IrTiSi2 in Pmn21 by PET-OMat-S (machine-learned potential) (remark: without LO-TO splitting) => highest zone-center phonon frequency 406 cm⁻¹
Co2Pd in P-3m1, -3% biaxial strain in the (0001) plane, other dimensions held by MEAM (force field) (remark: without LO-TO splitting) => highest zone-center phonon frequency 325 cm⁻¹
hcp silver, -1.2% isotropic strain within the (0001) plane by EAM (force field) (remark: without LO-TO splitting) => highest zone-center phonon frequency 170 cm⁻¹
rock-salt CsF in Fm-3m by DFT-LDA (remark: without LO-TO splitting) => highest zone-center phonon frequency 139 cm⁻¹ [experimental value: CsF (Fm-3m): highest zone-centre phonon = 127 cm⁻¹ (film, far-infrared transmission)]
Pd$_{2}$BiSn in No. 187 by DFT (PBE) (remark: without LO-TO splitting) => highest zone-center phonon frequency 174 cm⁻¹
SiGe in No. 40, under uniaxial strain of +1.6% in the [100] direction by DFT (PBEsol) (remark: without LO-TO splitting) => highest zone-center phonon frequency 463 cm⁻¹ [experimental value: Si0.5Ge0.5 (diamond-type random alloy, Fd-3m): highest zone-centre phonon = 490 cm⁻¹ (film, 300 K, Raman scattering)]
Zn$_{3}$S$_{2}$Te in No. 119 by DFT-LDA (remark: without LO-TO splitting) => highest zone-center phonon frequency 330 cm⁻¹
In$_{2}$SeS in No. 156, under 3 GPa by PBE+D3(BJ) (remark: without LO-TO splitting) => highest zone-center phonon frequency 293 cm⁻¹
La$_{2}$S$_{2}$Te in No. 139, under 6 GPa by DFT (PBEsol) (remark: without LO-TO splitting) => highest zone-center phonon frequency 336 cm⁻¹
cubic strontium titanate in No. 221, under 4 GPa by PET-MAD-S 1.6 (machine-learned potential) (remark: without LO-TO splitting) => highest zone-center phonon frequency 544 cm⁻¹ [experimental value: SrTiO3 (cubic perovskite, Pm-3m) at ambient pressure: highest zone-centre phonon = 546 cm⁻¹ (earlier experimental reports)]
NiZnGa$_{2}$ in No. 164 by DFT (PBEsol) (remark: without LO-TO splitting) => highest zone-center phonon frequency 290 cm⁻¹
CoPtAl$_{2}$ in No. 156 by MACE-MPA-0 (machine-learned potential) (remark: without LO-TO splitting) => highest zone-center phonon frequency 349 cm⁻¹
MoSSe, two-dimensional crystal, biaxially strained in plane by +0.5% by Stillinger-Weber (force field) (remark: without LO-TO splitting) => highest zone-center phonon frequency 490 cm⁻¹
Ba$_{2}$Ca$_{3}$As$_{2}$O$_{2}$ in No. 139 by PET-OMat-S (machine-learned potential) (remark: without LO-TO splitting) => highest zone-center phonon frequency 350 cm⁻¹
Pd$_{2}$IrNiGe$_{2}$ in No. 187 by PET-OMat-S (machine-learned potential) (remark: without LO-TO splitting) => highest zone-center phonon frequency 269 cm⁻¹
SrPbZr$_{2}$O$_{6}$ in No. 121, +1.5% isotropic strain within the (001) plane by DFT (PBEsol) (remark: without LO-TO splitting) => highest zone-center phonon frequency 783 cm⁻¹
Li2Ag in P6/mmm by DFT (PBE) (remark: without LO-TO splitting) => highest zone-center phonon frequency 391 cm⁻¹
zinc silicon nitride (ZnSiN$_{2}$) in No. 160 by DFT (PBE) (remark: without LO-TO splitting) => highest zone-center phonon frequency 985 cm⁻¹
HgZn2SeTe2 in P3m1, -3.6% biaxial strain in the (0001) plane, other dimensions held by Stillinger-Weber (force field) (remark: without LO-TO splitting) => highest zone-center phonon frequency 327 cm⁻¹
Cd$_{2}$HgTe$_{3}$ in No. 119 by PET-OMAD-S (machine-learned potential) (remark: without LO-TO splitting) => highest zone-center phonon frequency 147 cm⁻¹
Mg$_{2}$ScTa in No. 25 by DFT (PBEsol) (remark: without LO-TO splitting) => highest zone-center phonon frequency 309 cm⁻¹
2H-AgCoO2 in P63/mmc by DFT (PBEsol) (remark: without LO-TO splitting) => highest zone-center phonon frequency 644 cm⁻¹
CsCl-type cobalt aluminide, -0.5% isotropic strain within the (110) plane by PET-MAD-S 1.6 (machine-learned potential) (remark: without LO-TO splitting) => highest zone-center phonon frequency 364 cm⁻¹
NbSe2 in P63/mmc by PBE+D3(BJ) (remark: without LO-TO splitting) => highest zone-center phonon frequency 312 cm⁻¹